Co2ErSi2 (space group I4/mmm)
functional: r2SCAN
calculated band gap: 0.00 eV

Bi3ScO6(010) (space group P2_1/c), 12.3 Å film
functional: r2SCAN
remark: doubtful: the cell isn't fully relaxed
surface energy: 0.52 J/m²

La6AlLuO2 (space group Pmma)
functional: HSE06
calculated band gap: 0.00 eV

InLuBa2O5 (space group Cm)
functional: SevenNet-l3i5+D3(BJ) (machine-learned potential)
transverse speed of sound in a polycrystal: 2.347 km/s
elastic Debye temperature: 299.5 K

AlNiSc2(110) (space group P4/mmm), 4.5 Å film
functional: r2SCAN
work function: 3.54 eV

tetragonal IrTi
functional: r2SCAN
lattice constant a: 2.929 Å
lattice constant c: 3.466 Å
density: 13.41 g/cm³
mean distance to the nearest neighbour: 2.700 Å
mean distance from Ir to its 12 nearest neighbours: 2.777 Å
expt.: a = 2.948, c = 3.499 Å (diffraction)

La2SbTe3 (space group P4/nmm), neutral Sb-on-Te antisite defect (site 2 of 3), 24-atom cell, from the pure elements
functional: PET-OMAD-S (machine-learned potential)
formation energy: 1.02 eV

CuHg2AlTe4 (space group Pmn21), As substituting for Te (site 1 of 3), 12.5% As
functional: r2SCAN
lattice constant a: 8.733 Å
lattice constant b: 7.614 Å
lattice constant c: 7.271 Å
mean distance from the doped site to its 4 nearest neighbours: 2.480 Å
change in volume per atom: -3.079 %

M-type TaGdO4(010), 16.5 Å film
functional: CHGNet 0.3.0 (machine-learned potential)
surface energy: 0.94 J/m²

PdScY(001) (space group Pnma), 8.3 Å film
functional: r2SCAN
density of states within about 0.2 eV of the Fermi level: 1.159 states/eV per atom

TiTaAl2 (space group P4/mmm), neutral Ta vacancy, 32-atom cell
functional: HSE12s
density of states within about 0.4 eV of the Fermi level: 0.478 states/eV per atom

Sn4Rh (space group Ccce)
functional: r2SCAN
volume: 23.3 Å³ per atom

Pd3Mn2 (space group I4/mmm)
functional: MACE-MPA-0 (machine-learned potential)
remark: not the ground state
formation energy: -0.24 eV per atom

AlCd2LiSe4 (space group I-4), Pb at the Al position, 1 in 5
functional: PBEsol
substitution energy: 2.22 eV

MgLi2SiS4 (space group I-42m)
functional: LDA
electron effective mass: 0.50 electron masses

RuMoHf2(110) (space group P4/mmm), 11.4 Å film
functional: HSEsol
calculated band gap: 0.00 eV